First-principles data

In experiments on SrRuO3 (orthorhombic perovskite, Pnma), the saturation moment per atom is 0.28 μB. vdW-DF-C09 gives SRO in No. 74 a total magnetic moment per atom of 0.35 Bohr magnetons per atom. HSE06 predicts that La<sub>2</sub>Ni<sub>3</sub>MnSn<sub>4</sub> in No. 115 (remark: not the ground state) has a total magnetic moment per atom of 0.44 Bohr magnetons per atom. BEEF-vdW gives Fe<sub>5</sub>Cd in No. 65 a total magnetic moment per atom of 2.03 Bohr magnetons per atom. GGA-PBEsol predicts that CsTmS2 in R-3m (+1% biaxial strain in the (0001) plane) has a total magnetic moment per atom of 0.50 Bohr magnetons per atom. In experiments on unstrained MnFe2Si (Fm-3m), the saturation moment per atom is 0.525 μB (magnetization). MS-B86bl predicts that Heusler MnFe<sub>2</sub>Si (+1.5% biaxial strain in the (001) plane) has a total magnetic moment per atom of 0.75 Bohr magnetons per atom. HSE06 predicts that Mn<sub>2</sub>NiMoO<sub>6</sub> in No. 146 (at 8 GPa) (remark: doubtful) has a total magnetic moment per atom of 0.80 Bohr magnetons per atom. vdW-DF gives YCrO3 in Pnma (-0.8% uniaxial strain along [100]) (remark: not the ground state) a total magnetic moment per atom of 0.60 Bohr magnetons per atom. PBEsol+U gives Mg2MoInO6 in R3 (+1% biaxial strain in the (0001) plane) a total magnetic moment per atom of 0.10 Bohr magnetons per atom. As measured, unstrained Sr2IrO4 (K2NiF4 type) has a saturation moment per atom of 0.02 μB (in a saturating field, weak ferromagnetism of canted antiferromagnet, isothermal magnetisation). r²SCAN predicts that distrontium iridium tetroxide in No. 123 (-3% biaxial strain in the (100) plane, other dimensions held) has a total magnetic moment per atom of 0.00 Bohr magnetons per atom. M06-SX gives cesium vanadium trichloride in No. 194 (remark: doubtful: the run may have ended in a false, metastable or unconverged electronic or spin state) a total magnetic moment per atom of 0.50 Bohr magnetons per atom. r²SCAN predicts that WTi2VO8 in P2/m has a total magnetic moment per atom of 0.17 Bohr magnetons per atom. N12 predicts that Hf<sub>5</sub>Mn<sub>4</sub>Ru in No. 123 has a total magnetic moment per atom of 0.21 Bohr magnetons per atom. r²SCAN predicts that Hf<sub>4</sub>CrN<sub>4</sub> in No. 87 has a total magnetic moment per atom of 0.16 Bohr magnetons per atom. r²SCAN predicts that Li<sub>4</sub>FeAs<sub>2</sub> in No. 71 has a total magnetic moment per atom of 0.47 Bohr magnetons per atom. GGA-PBEsol predicts that molybdenum dioxide in No. 205 (+3.6% shear strain between [001] and [110]) has a total magnetic moment per atom of 0.61 Bohr magnetons per atom. GGA-PBEsol gives Fe<sub>2</sub>PtNi<sub>9</sub> in No. 65 (+1.5% uniaxial strain along [001]) a total magnetic moment per atom of 0.95 Bohr magnetons per atom. GGA-PBEsol gives Os2CoGe in F-43m a total magnetic moment per atom of 0.44 Bohr magnetons per atom. rVV10 gives C<sub>14</sub>H<sub>22</sub>CuN<sub>4</sub> in No. 2 a total magnetic moment per atom of 0.02 Bohr magnetons per atom. r²SCAN predicts that Co<sub>7</sub>GeSi<sub>6</sub> in No. 123 has a total magnetic moment per atom of 0.40 Bohr magnetons per atom. GGA-PBEsol predicts that Mn<sub>3</sub>Fe<sub>3</sub>Co<sub>2</sub>Pt<sub>2</sub> in No. 99 (on the lattice of Mn3Fe3Co2Ni2) (remark: doubtful) has a total magnetic moment per atom of 0.64 Bohr magnetons per atom. MS2 predicts that Mg<sub>2</sub>MnSe<sub>3</sub> in No. 44 has a total magnetic moment per atom of 0.83 Bohr magnetons per atom. HSE06 gives Hf<sub>3</sub>VS<sub>2</sub>Se<sub>6</sub> in No. 156 a total magnetic moment per atom of 0.09 Bohr magnetons per atom. PBEsol+SOC predicts that RhPd<sub>3</sub> in No. 47 (remark: doubtful) has a total magnetic moment per atom of 0.19 Bohr magnetons per atom. HSE06+D3(BJ) predicts that copper(I) hexafluoroantimonate in No. 148 has a total magnetic moment per atom of 0.00 Bohr magnetons per atom. GGA-PBEsol gives Co<sub>3</sub>Pd<sub>2</sub>Pt<sub>3</sub> in No. 156 a total magnetic moment per atom of 0.93 Bohr magnetons per atom. HSEsol gives Mn<sub>2</sub>Zr<sub>2</sub>CGe<sub>2</sub> in No. 139 a total magnetic moment per atom of 0.93 Bohr magnetons per atom. HSE06 predicts that Li<sub>3</sub>UO<sub>4</sub> in No. 13 has a total magnetic moment per atom of 0.12 Bohr magnetons per atom. GGA-PBEsol predicts that MnFeNi<sub>4</sub>Ga<sub>2</sub> in No. 123 (+2% uniaxial strain along [001]) has a total magnetic moment per atom of 0.91 Bohr magnetons per atom. GGA-PBEsol predicts that CoPt<sub>2</sub>Cu<sub>3</sub> in No. 47 has a total magnetic moment per atom of 0.40 Bohr magnetons per atom. PBEsol+SOC predicts that LaCrC<sub>2</sub> in No. 38 (at 4 GPa) has a total magnetic moment per atom of 0.30 Bohr magnetons per atom. rev-vdW-DF2 predicts that MgMn<sub>2</sub>C in No. 160 has a total magnetic moment per atom of 1.00 Bohr magnetons per atom. rMS-RPBEl gives MnRhAu in No. 129 a total magnetic moment per atom of 1.30 Bohr magnetons per atom.